{"compound": "BaTeS", "space_group": "P21/m", "method": "r2SCAN+D3(BJ)", "V/N [Å3/atom]": 33}
{"compound": "Nb3S4", "space_group": "P-3m1", "method": "vdW-DF3-opt2", "V/N [Å3/atom]": 17}
{"compound": "ZnCu2Sr2", "space_group": "C2/m, No. 12", "method": "DFT-LDA", "V/N [Å3/atom]": 22}
{"compound": "PtSbAs", "space_group": "P2_13, No. 198", "method": "GGA-PBEsol", "V/N [Å3/atom]": 20}
{"compound": "RhTeBr", "space_group": "C2/m, No. 12", "method": "r2SCAN+D3(BJ)", "V/N [Å3/atom]": 25}
{"compound": "Sn8Au2Pd3Ag", "space_group": "Pm, No. 6", "method": "GGA-PBEsol", "V/N [Å3/atom]": 22}
{"compound": "Rh4MgGe6", "space_group": "I-42m, No. 121", "method": "GGA-PBEsol", "V/N [Å3/atom]": 17}
{"compound": "Bi2BaF12", "space_group": "P-1, No. 2", "method": "r2SCAN+D4", "V/N [Å3/atom]": 15}
{"compound": "Ti3AsSe3", "space_group": "P63/m", "method": "GGA-PBEsol", "V/N [Å3/atom]": 21}
{"compound": "GaAg2S3", "space_group": "Cc, No. 9", "method": "r2SCAN meta-GGA", "V/N [Å3/atom]": 22}
{"compound": "Lu2O3", "space_group": "R-3c, No. 167", "method": "MACE-MPA-0 (machine-learned potential)", "V/N [Å3/atom]": 14, "observed": "Lu2O3 (I213): volume 13.94 Å³/atom (diffraction)"}
{"compound": "Nb4TaSe2S2", "space_group": "C2/m, No. 12", "method": "GGA-PBEsol", "V/N [Å3/atom]": 18}